First-principles data

| Compound | Symmetry | Case | experiment | Functional | Remark | Result |
|---|---|---|---|---|---|---|
| VPdPt | Fddd | - | - | mBEEF | doubtful: it includes the strain energy of another functional's geometry | total energy with respect to the Pmmm-ordered phase -7.630 meV per atom |
| ordered GaP₀.₂₅As₀.₂₅Sb₀.₅ | Amm2 | P = 1 GPa | - | DFT-LDA | - | average volume per atom 23.9 Å^3/atom |
| Cs₂HgTe₂ | C2/m | - | - | DFT (PBEsol) | - | CBM effective mass 0.36 mₑ |
| Ag₂AuIn | P4/mmm | - | - | HSE06 hybrid DFT | doubtful: it includes the strain energy of another functional's geometry | formation enthalpy -0.12 eV atom⁻¹ |
| Cr₂Ir | Cmcm | - | - | DFT (PBEsol) | - | average volume per atom 12.3 Å^3/atom |
| C₇H₇NO₂S₄ | P2₁/c | P = 3 GPa | - | rVV10 | - | calculated min. direct gap 1.211 eV |
| ordered NaNbSe₁.₅S₀.₅ | P3m1 | - | - | DFT (PBEsol) | - | Debye temperature Θ_D from the average sound velocity 355.8 K |
| orthorhombic SiS2 | Ibam | -4.5% biaxial strain in the (010) plane, other dimensions held | - | HSE06+D3 | - | calculated band gap 3.84 eV |
| ZnHg3S4 | R3m | - | - | HSE06 hybrid DFT | - | calculated band gap 0.82 eV |
| Pb₂GaO₃Br | P4/nmm | P = 9 GPa | - | r2SCAN+rVV10 | - | calculated min. direct gap 2.146 eV |
| vanadium | Im-3m | (111) plane strained biaxially by +1% | unstrained V (Im-3m): volume = 13.86 Å³/atom (diffraction) | HSE06 hybrid DFT | - | average volume per atom 12.7 Å^3/atom |
| Ni2CuPb | Fm-3m | - | - | DFT (PBEsol) | - | calculated band gap 0.00 eV |